Within Boltzmann equation in r2SCAN, Y$_{2}$ZrO$_{5}$ (Cmcm, No. 63) (temperature: 300) is found to have a mean lattice thermal conductivity in r2SCAN at 300 K of 11.29 W/(m K), a lattice thermal conductivity in its worst direction at 300 K by the Boltzmann equation in r2SCAN of 8.60 W/(m K), a ratio of the best direction's lattice thermal conductivity to the worst's at 300 K by the Boltzmann equation in r2SCAN of 1.57, a mean width of the phonons, as a share of their frequency, at 300 K by the Boltzmann equation in r2SCAN of 1.78 % and a share of the lattice thermal conductivity that is tunnelling between modes at 300 K by the Boltzmann equation in r2SCAN of 3.84 %.

Within PBEsol, the (110) surface of Ti2CuSb3 (P-4m2) is found to have a surface energy of 1.08 J/m².

Within r2SCAN, MgAl$_{2}$Te$_{4}$ (I$\bar{4}$, No. 82) (temperature: 300, carriers: electrons, doping: 19) is found to have a mobility of electrons at 300 K by AMSET along the second-best axis of 66 cm²/(V s), a share of polar phonons in the pure crystal's scattering of electrons at 300 K of 94 %, a rate at which polar phonons scatter electrons in the pure crystal at 300 K of 34.9 per ps, a mobility with 10¹⁹ electrons per cm³ at 300 K by AMSET of 45 cm²/(V s), a conductivity with 10¹⁹ electrons per cm³ at 300 K by AMSET of 71 S/cm and a peak power factor with electrons at 300 K by AMSET along the best axis of 13.4 μW/(cm K²).

Within G0W0 with the Bethe-Salpeter equation (from r2SCAN), rock-salt CaO (Fm-3m) (remark: estimated for the indirect exciton, with the direct one at 6.36 eV) is found to have a theoretical optical gap by G0W0 and the Bethe-Salpeter equation of 5.91 eV. Experimentally, it has a band gap of 7.0 eV.

Within HSE06, InAl$_{3}$P$_{4}$ (P$\bar{4}$3m, No. 215) is found to have a lattice thermal conductivity in its best direction at 300 K by the Boltzmann equation in HSE06 of 36.30 W/(m K).

Within rev-vdW-DF2, InS (P63/mmc) is found to have a volume of 26.8 Å³ per atom. In experiments on InS (Pnnm), the volume is 23.29 Å³/atom (diffraction).

Within r2SCAN, Li$_{3}$Sr$_{3}$Ag (Imm2, No. 44) is found to have an energy of formation of -0.06 eV per atom.

Y$_{3}$AsSe$_{2}$ (Immm, No. 71) was studied in r2SCAN, where its phonon-limited resistivity at 300 K along the best direction in r2SCAN, with any correction for spin-orbit coupling equals 18.79 μΩ cm.

Within r2SCAN+rVV10, the Ga$_{4}$SnSb$_{2}$S (102) surface (I$\bar{4}$2m, No. 121) is found to have an ionization potential of 4.90 eV.

Cu$_{2}$Al$_{2}$TeS$_{3}$ (C2, No. 5) was studied in strained cells' levels (r2SCAN, without spin-orbit coupling), where its holes' deformation potential equals 0.8 eV.

Within r2SCAN, HoRhGe (Pnma, No. 62) is found to have a volume of 18.4 Å³ per atom.

Within HSE06, CuAuS (Cmme, No. 67) is found to have a theoretical band gap of 2.75 eV.

Within r2SCAN, titanium zinc boride (Ti2ZnB2) (Cmmm) is found to have a plasma energy in r2SCAN of 3.68 eV, a resistivity at 300 K of a square wire 8 nm wide in r2SCAN of 26.0 μΩ cm, a phonon-limited resistivity at 77 K by Ziman's formula in r2SCAN of 0.97 μΩ cm, a Drude lifetime of the electrons at 300 K in r2SCAN of 24.5 fs, a rise of the phonon-limited resistivity with temperature at 300 K of 0.473 % per K and a ratio of the highest to the lowest resistivity by direction in r2SCAN of 1.55.

Ti$_{2}$ReRh (Fm$\bar{3}$m, No. 225) was studied in the Boltzmann equation for a metal (on r2SCAN's electron-phonon coupling, with PBEsol's spin-orbit correction), where its mean free path of electrons at 300 K in r2SCAN, with any correction for spin-orbit coupling equals 27.3 nm, its phonon-limited resistivity at 300 K in r2SCAN, with any correction for spin-orbit coupling equals 14.59 μΩ cm, its resistivity at 300 K of a square wire 8 nm wide in r2SCAN, with any correction for spin-orbit coupling equals 49.3 μΩ cm, its Drude lifetime of the electrons at 300 K in r2SCAN, with any correction for spin-orbit coupling equals 50.1 fs, its ratio of the highest to the lowest resistivity by direction in r2SCAN, with any correction for spin-orbit coupling equals 1.00 and its phonon-limited resistivity at 300 K along the best direction in r2SCAN, with any correction for spin-orbit coupling equals 14.59 μΩ cm.

HgGeTeO$_{6}$ (P312, No. 149) (temperature: 300) was studied in HSE06, where its lattice thermal conductivity in its best direction at 300 K by the Boltzmann equation in HSE06 equals 7.13 W/(m K), its mean lattice thermal conductivity with one isotope of each element at 300 K by the Boltzmann equation in HSE06 equals 5.76 W/(m K), its share of the heat-carrying phonons' scattering that is by four-phonon collisions at 300 K by the Boltzmann equation in HSE06 equals 9.7 %, its free path beyond which half of the heat is carried at 300 K by the Boltzmann equation in HSE06 equals 10.4 nm, its lattice thermal conductivity along a at 300 K by the Boltzmann equation in HSE06 equals 7.13 W/(m K) and its lattice thermal conductivity along b at 300 K by the Boltzmann equation in HSE06 equals 7.13 W/(m K).

Within r2SCAN+rVV10, bismuth oxytelluride (I4/mmm, No. 139) is found to have a bulk modulus of 84 GPa.